First-principles data

Calculations on trigonal YScInN$_{3}$ in P3m1 with GW (G₀W₀@PBE) yield a calculated band-gap energy of 2.0 eV.
With HSE06@PBE, we obtain for CsCl-type cesium iodide in Pm$\bar{3}$m (at 4.5 GPa) a calculated band-gap energy of 4.7 eV. In the lab, CsI (Pm-3m) at ambient pressure shows a band gap of 6.2 eV.
Calculations on hexagonal WMoTe$_{4}$ in P$\bar{6}$m2 with HSE06@PBE yield a calculated band-gap energy of 1.0 eV.
With HSE06@PBE, we obtain for HfSi3O8 in C2/m (+2.25% shear strain between [010] and [100]) a calculated band-gap energy of 5.5 eV.
Calculations on trigonal AlBN$_{2}$ in P3m1 (-2.4% biaxial strain in the (0001) plane) with HSE06 hybrid DFT yield a calculated band-gap energy of 5.2 eV.
Calculations on rhombohedral chromium sesquisulfide in R$\bar{3}$ (on the lattice of Cr2Se3) with AM05 yield a calculated band-gap energy of 0.2 eV. Experimentally, unstrained Cr2S3 (R-3) has a band gap of 0.98 eV (powder, UV-Vis absorption).
With GW (G₀W₀@PBEsol), we obtain for rhombohedral Ga$_{2}$TeSe in R3m a calculated band-gap energy of 0.6 eV. Measurements on GaTe0.5Se0.5 (alloy, monoclinic, C2/m) find a band gap of 1.8 eV (nanostructure, photoluminescence).
Calculations on trigonal Mg$_{2}$Cd$_{2}$S$_{3}$Se in P3m1 (on the lattice of Mg2Zn2S3Se) with DFT (PBEsol) yield a calculated band-gap energy of 1.3 eV.
Calculations on rhombohedral SbFeO$_{3}$ in R3c with WC (remark: not the ground state; doubtful: so small a gap may close between the k-points) yield a calculated band-gap energy of 0.0 eV.
With DFT (PBEsol), we obtain for cubic RbBiO$_{3}$ in Pm$\bar{3}$m (-1.6% uniaxial strain along [110]) a calculated band-gap energy of 0.0 eV.
With DFT (PBE), we obtain for cubic boron nitride in F$\bar{4}$3m a calculated band-gap energy of 4.4 eV. Experimentally, it has a band gap of 6.2 eV (zinc blende, soft x-ray emission spectroscopy).
With HSE06 hybrid DFT, we obtain for rhombohedral Cd$_{2}$SnGeO$_{6}$ in R3 (on the lattice of Zn2SnGeO6) a calculated band-gap energy of 3.0 eV.
With HSE03, we obtain for cubic Cs$_{2}$LiAlH$_{6}$ in Fm$\bar{3}$m a calculated band-gap energy of 3.0 eV.
Calculations on monoclinic PtPdGeSi in Pm with AM05 yield a calculated band-gap energy of 0.0 eV.
Calculations on Zn5Al3 in F222 with DFT (PBEsol) yield a calculated band-gap energy of 0.0 eV.
With DFT-LDA, we obtain for trigonal Ga$_{5}$AlSb$_{6}$ in P3m1 (+1.5% biaxial strain in the (11-20) plane, other dimensions held) a calculated band-gap energy of 0.0 eV.
With rev-vdW-DF2, we obtain for cubic Hf$_{3}$NbN$_{4}$ in Pm$\bar{3}$m (on the lattice of Ti3NbN4) a calculated band-gap energy of 0.0 eV.
With HSE06 hybrid DFT, we obtain for GaB3N2P2 in Pmm2 (at 8 GPa) a calculated band-gap energy of 1.0 eV.
With HSE06 hybrid DFT, we obtain for cadmium telluride a calculated band-gap energy of 1.5 eV. Measurements on it find a band gap of 1.44 eV (β, 300 K).
Calculations on rhombohedral Al$_{2}$InGaO$_{6}$ in R3 with HSE06@PBE yield a calculated band-gap energy of 5.0 eV.
Calculations on monoclinic Mg$_{2}$Zn$_{3}$O$_{5}$ in Cm (+1% uniaxial strain along [100]) with HSE06@PBE yield a calculated band-gap energy of 3.5 eV. As measured, Zn0.6Mg0.4O (alloy, wurtzite, P63mc) has an optical gap of 4.35 eV (film, 298 K, direct-gap plot, excitonic edge, barrier layer, optical transmittance).
Calculations on anti-Ruddlesden-Popper Ba$_{4}$Sb$_{2}$O with HSE06@PBE yield a calculated band-gap energy of 1.1 eV.
With r²SCANh, we obtain for 2H-copper scandium oxide a calculated band-gap energy of 3.4 eV. As measured, CuScO2 (phase not stated) has an optical gap of 3.3 eV.
With HSEsol, we obtain for Ba2SbTaO6 in Fm-3m a calculated band-gap energy of 2.6 eV.
Calculations on rutile ZnF2 in P42/mnm (+0.75% shear strain between [001] and [100]) with PBE+D3(BJ) yield a calculated band-gap energy of 3.4 eV. In experiments on unstrained ZnF2 (P42/mnm), the band gap is 7.0 eV.
Calculations on hexagonal Ge$_{3}$Si$_{3}$N$_{8}$ in P$\bar{6}$ with GLLB-SC yield a calculated band-gap energy of 4.8 eV.
With PBE+SOC, we obtain for rhombohedral MoIr in R$\bar{3}$m (+3% biaxial strain in the (0001) plane) a calculated band-gap energy of 0.0 eV. In experiments on unstrained MoIr (Pmma), the band gap is 0 eV (a metal, no gap).
With PBEsol0, we obtain for tetragonal TeMoO$_{6}$ in P4mm a calculated band-gap energy of 2.2 eV.
Calculations on a nanosheet of WMo2ReSe8 with optB86b-vdW yield a calculated band-gap energy of 0.0 eV.
Calculations on cubic SiC$_{7}$ in P$\bar{4}$3m (+2.4% biaxial strain in the (001) plane, other dimensions held) with HSE06 hybrid DFT yield a calculated band-gap energy of 3.3 eV.
Calculations on cubic Al$_{4}$SbAs$_{3}$ in P$\bar{4}$3m (+0.75% biaxial strain in the (001) plane) with HSE06@PBE yield a calculated band-gap energy of 1.3 eV.
With HSE06 hybrid DFT, we obtain for cubic Zr$_{3}$VO$_{8}$ in Pm$\bar{3}$m (at 8 GPa) a calculated band-gap energy of 0.0 eV.